compound & symmetry & case & method & result & experimental value \\
\hline
gray antimony (Sb) & - & +1.12% shear strain between [1-100] and [0001] & LDA & calculated band gap 0.0 eV & unstrained Sb (amorphous): band gap = 0.1 eV \\
rock-salt SeSn & Fm$\bar{3}$m & -1.2% uniaxial strain along [110] & PET-OMAD-S (machine-learned potential) & lowest optical phonon frequency at Γ (imaginary shown as negative) 15.58 cm^-1 & - \\
AlMgYZn$_2$ & I$\bar{4}$m2 & - & r²SCAN & volume 19 Å³/atom & - \\
Al$_5$Cd & P$\bar{1}$ & - & GGA-PBEsol & bulk modulus B$_0$ 75 GPa & - \\
CdO$_3$V & Cmcm & - & SOGGA & net magnetization 0.2 Bohr magnetons per atom & CdO3V (Pnma): net moment = 0.2 μB/atom (roughly, at 2 K, by SQUID magnetometry, on a polycrystal) \\
K4Na2PSb & P-6m2 & - & GGA-PBEsol & elastic Debye temperature θ$_D$ 220.8 K & - \\
AuGePr & P6$_3$mc & - & PBEsol+U & net magnetization 0.7 Bohr magnetons per atom & - \\
AsIn$_4$Sb$_3$ & Pmm2 & - & HSE & heat of formation -0.2 eV/atom & - \\